crystal	space group	system	functional	remark	result	lab value
CuO	#131	(101) surface plane, d_slab = 5.0 Å	r²SCAN	doubtful: it includes the strain energy of another functional's geometry	surface energy 0.7 J/m²	-
2H-TaS2	#194	-	PBE+D3(BJ)	-	volume 18 Å³ per atom	volume 19.18 Å³/atom (diffraction)
BiSb3Se2Te4	#8	2D slab, 1 monolayer	DFT-LDA	-	ionization potential 5.3 eV	-
ordered MoSe1.25S0.75	#8	-	PBE+D3(BJ)	doubtful	mean electron effective mass 0.60 electron masses	-
ScInN2	R-3m	-	PET-MAD-S 1.6 (machine-learned potential)	-	formation energy -1.1 eV per atom	-
AgSi4	#69	(100) surface plane, d_slab = 7.4 Å	GGA-PBEsol	-	mean distance to the nearest neighbour 2.411 Å; distance between the film's outermost nuclei 5.702 Å; shortest distance between two atoms 2.324 Å	-
ZnZrO3	#12	-	r2SCAN+D3(BJ)	-	formation energy -2.8 eV per atom	-
Zr2MoRh3	#166	neutral Rh vacancy, 24 atoms/cell	DFT-LDA	-	density of states within about 0.4 eV of the Fermi level 1.004 states/eV per atom	-
ordered As2S1.5Se1.5	#8	2D slab, 2-layer slab	DFT-LDA	-	ionization potential 5.5 eV	-
A15 Ti3Ir	-	neutral Ir-on-Ti antisite, 32-atom supercell, Ir-rich conditions	GGA-PBE	-	formation energy -2.2 eV	-
MoCrB8	#12	neutral H interstitial, 30 atoms/cell	GGA-PBE	-	density of states within about 0.4 eV of the Fermi level 0.127 states/eV per atom	-
Ta2O5	#65	(010) surface plane, d_slab = 13.0 Å	r²SCAN	-	electron affinity 4.5 eV	Ta2O5 (phase not stated): electron affinity 3.3 eV
TiTaSi4	#38	(010) surface plane, d_slab = 7.1 Å	GGA-PBEsol	-	surface energy 2.0 J/m²	-
Hf5Al2C3	#166	Ta incorporated on the Hf sublattice (site 1 of 3), 20% Ta-doped	GGA-PBE	-	lattice constant a 3.257 Å; lattice constant c 50.57 Å; mean distance from the doped site to its 6 nearest neighbours 2.280 Å; change in volume per atom -2.660 %	-
wurtzite CdTe	#186	-	optB88-vdW	-	formation energy -0.4 eV per atom	CdTe (F-43m): formation enthalpy -92 kJ/mol, or -0.477 eV/atom (298 K)
γ-Y2Si2O7	-	Zr incorporated on the Y sublattice, 25% Zr-doped	GGA-PBEsol	-	net spin moment of the cell 0.998 μB	-
α-quartz GeO2	#152	(0001) surface plane, d_slab = 7.6 Å	HSE06@PBE	-	calculated smallest direct gap 4.595 eV	bulk GeO2 (hexagonal, quartz type, P3121): band gap 6.6 eV
WC-type TaN	-	-	PW91	doubtful: it includes the strain energy of another functional's geometry	formation energy -1.4 eV per atom	TaN (phase not stated): formation enthalpy -58.2 kcal/mol (298 K)
clinoenstatite-type MgGeO3	-	(001) surface plane, d_slab = 10.2 Å	PBE+D3	-	electron affinity 3.7 eV	-
Ga2AlAs2Sb	I-4m2	-	PET-OMAD-S (machine-learned potential)	-	bulk modulus 58 GPa	-
eta-MgZn2	P63/mmc	-	TPSS	doubtful	density of states within about 0.4 eV of the Fermi level 0.266 states/eV per atom	-
Au4Cu	#12	(001) surface plane, d_slab = 11.7 Å	GGA-PBEsol	-	density of states within about 0.2 eV of the Fermi level 0.321 states/eV per atom	-
orthorhombic LaLuO3	-	(100) surface plane, d_slab = 8.8 Å	GGA-PBE	-	electron affinity 2.1 eV	-
VMnSi4	#12	(100) surface plane, d_slab = 7.5 Å	GGA-PBEsol	doubtful	surface energy 2.3 J/m²	-